Simulation summary

| compound | space group | system | method | result | experimental value |
|---|---|---|---|---|---|
| rhombohedral gallium sesquisulfide | #166 | at 3 GPa | r2SCAN+D3(BJ) | cell length a 3.491 Å; length of lattice vector c 25.14 Å; theoretical density 4.424 g/cm3; mean nearest-neighbour (NN) spacing 2.374 Å; shortest Ga–X distance (X in the first shell) 2.313 Å; maximum first-shell bond length around gallium 2.313 Å | Ga2S3 (monoclinic, Cc) at ambient pressure: density = 3.7 g/cm³ (298 K) |
| trigonal Ba3Nb2TiO9 | #164 | at 5 GPa | DFT-r2SCAN | cell length a 5.701 Å; length of lattice vector c 6.986 Å; theoretical density 6.667 g/cm3; mean nearest-neighbour (NN) spacing 2.179 Å; shortest O–X distance (X in the first shell) 2.005 Å; maximum first-shell bond length around oxygen 2.035 Å | - |
| tetragonal LaNd2SnO | #123 | +1% biaxial strain in the (001) plane | DFT-PBEsol | cell length a 4.908 Å; length of lattice vector c 4.962 Å; theoretical density 7.810 g/cm3; mean nearest-neighbour (NN) spacing 2.663 Å; shortest O–X distance (X in the first shell) 2.454 Å; maximum first-shell bond length around oxygen 2.481 Å | - |
| La3NbO7 | Pnma | - | DFT-r2SCAN | cell length a 7.761 Å; unit-cell parameter b 11.17 Å; length of lattice vector c 7.683 Å; theoretical density 6.198 g/cm3; mean nearest-neighbour (NN) spacing 2.156 Å | a = 7.747, b = 11.149, c = 7.611 Å (diffraction, on the paper's own axes) |
| tetragonal TiFe2Al | #123 | - | DFT-PBEsol | cell length a 4.039 Å; length of lattice vector c 2.916 Å; theoretical density 6.512 g/cm3; mean nearest-neighbour (NN) spacing 2.491 Å | - |
| monoclinic OsHBr2Cl4 | #12 | - | HSE06+D3 | cell length a 6.695 Å; unit-cell parameter b 11.03 Å; length of lattice vector c 6.418 Å; theoretical density 3.777 g/cm3; mean nearest-neighbour (NN) spacing 2.055 Å; conventional unit-cell parameter β 113.9 deg | - |
| InGaS3 | Cmc21 | -2.4% biaxial strain in the (010) plane | r2SCAN+D3(BJ) | cell length a 3.672 Å; unit-cell parameter b 19.58 Å; length of lattice vector c 6.005 Å; theoretical density 4.317 g/cm3; mean nearest-neighbour (NN) spacing 2.309 Å; shortest S–X distance (X in the first shell) 2.208 Å | InGaS3 (Cmc21): a = 3.811, b = 19.06, c = 6.194 Å (on the paper's own axes) |
| trigonal Cd3ZnS3Te | #156 | at 2 GPa | DFT-HSE06 | cell length a 4.135 Å; length of lattice vector c 13.72 Å; theoretical density 5.121 g/cm3; mean nearest-neighbour (NN) spacing 2.489 Å; shortest Cd–X distance (X in the first shell) 2.503 Å; maximum first-shell bond length around cadmium 2.783 Å | - |
| tetragonal WCo2Zn | #123 | - | DFT-r2SCAN | cell length a 2.702 Å; length of lattice vector c 6.640 Å; theoretical density 12.57 g/cm3; mean nearest-neighbour (NN) spacing 2.510 Å; shortest Zn–X distance (X in the first shell) 2.489 Å; maximum first-shell bond length around zinc 2.702 Å | - |
| hexagonal silicon dioxide | #182 | - | DFT-HSE06 | cell length a 5.091 Å; length of lattice vector c 8.552 Å; theoretical density 2.079 g/cm3; mean nearest-neighbour (NN) spacing 1.604 Å; shortest O–X distance (X in the first shell) 1.601 Å; maximum first-shell bond length around oxygen 1.608 Å | a = 5.05, c = 8.25 Å (tridymite, hexagonal P6322, high-temperature form, exists 350-465 C); SiO2 (amorphous, fused quartz): density = 2200 kg/m³ (298 K) |
| tetragonal germanium(IV) bromide | #121 | at 3 GPa | HSE06+D3 | cell length a 5.296 Å; length of lattice vector c 10.34 Å; theoretical density 4.493 g/cm3; mean nearest-neighbour (NN) spacing 2.265 Å; shortest Br–X distance (X in the first shell) 2.265 Å; maximum first-shell bond length around bromine 2.265 Å | - |
| tetragonal Mo2Co | #140 | -1.5% uniaxial strain along [110] | DFT-r2SCAN | cell length a 5.880 Å; length of lattice vector c 4.778 Å; theoretical density 10.09 g/cm3; mean nearest-neighbour (NN) spacing 2.478 Å; shortest Mo–X distance (X in the first shell) 2.506 Å; maximum first-shell bond length around molybdenum 3.164 Å | - |
| rhombohedral In2Ga3Al2P7 | #160 | - | DFT-r2SCAN | cell length a 3.947 Å; length of lattice vector c 67.90 Å; theoretical density 3.858 g/cm3; mean nearest-neighbour (NN) spacing 2.383 Å; shortest Ga–X distance (X in the first shell) 2.349 Å; maximum first-shell bond length around gallium 2.403 Å | - |
| orthorhombic Mg14Si5O24 | #55 | +2% biaxial strain in the (001) plane | DFT-HSE06 | cell length a 10.26 Å; unit-cell parameter b 14.47 Å; length of lattice vector c 5.809 Å; theoretical density 3.331 g/cm3; mean nearest-neighbour (NN) spacing 1.826 Å; shortest Mg–X distance (X in the first shell) 2.012 Å | Mg14Si5O24 (Pbam): a = 10.048, b = 14.178, c = 5.868 Å (diffraction, on the paper's own axes); unstrained Mg14Si5O24 (anhydrous B, Pbam): density = 3.435 g/cm³ (from X-ray cell) |
| monoclinic TaW3S5Se3 | #8 | -2% biaxial strain in the (100) plane | r2SCAN+D3(BJ) | cell length a 25.86 Å; unit-cell parameter b 3.195 Å; length of lattice vector c 5.533 Å; theoretical density 8.393 g/cm3; mean nearest-neighbour (NN) spacing 2.430 Å; shortest S–X distance (X in the first shell) 2.393 Å | - |
| monoclinic Al2SeSCl2 | #6 | +1.2% uniaxial strain along [010] | HSE06+D3 | cell length a 6.398 Å; unit-cell parameter b 3.748 Å; length of lattice vector c 6.384 Å; theoretical density 2.559 g/cm3; mean nearest-neighbour (NN) spacing 2.173 Å; shortest S–X distance (X in the first shell) 2.296 Å | - |